First-principles data

Task: estimate the SevenNet-l3i5 (machine-learned potential) result for FePt2Ni4 [R-3m].
Answer: average volume per atom 13 Å³ per atom

Task: estimate the PET-OMAD-S (machine-learned potential) result for elemental silver (Ag) [R-3m].
Answer: average volume per atom 17 Å³ per atom
Experimentally, Ag (Fm-3m) has a volume of 16.87 Å³/atom (diffraction).

Task: estimate the DFT-PBE result for YScAlN3 [C2/c] (remark: doubtful).
Answer: one-third of the trace of the high-frequency dielectric tensor 9.047

Q: What does DFT-PBEsol give for a neutral V(P) center in chalcopyrite magnesium silicon phosphide [I-42d] (32-atom host supercell, chemical potentials taken from the elemental phases)?
A: The formation enthalpy is 2.9 eV.

Task: estimate the DFT-PBE result for In2PSb [R3m] (remark: doubtful).
Answer: electronic density of states near the Fermi level (within about 0.2 eV) 0.045 states/eV per atom

Task: estimate the hybrid DFT (HSE06) result for Sb4Se3TeS2 [Cm] (remark: doubtful: it includes the strain energy of another functional's geometry).
Answer: enthalpy of mixing ΔH_mix from the P-1 end members Sb4Se3Te3 and Sb4Se3S3 -7.744 meV per atom

Q: What does DFT (r2SCAN) give for Ge substituting for Al (site 1 of 2) in ScAlN2 [Cm] (1 in 9)?
A: The unit cell dimension a is 5.908 Å, the b lattice parameter is 10.18 Å, the c is 4.814 Å, the mean dopant-site bond length (CN = 4) is 1.850 Å and the lattice volume change on a per-atom basis is -0.410 %.

Q: What does DFT (r2SCAN) give for strontium aluminum niobate (Sr2AlNbO6) [P4/mmm]?
A: The average volume per atom is 12 Å³ per atom.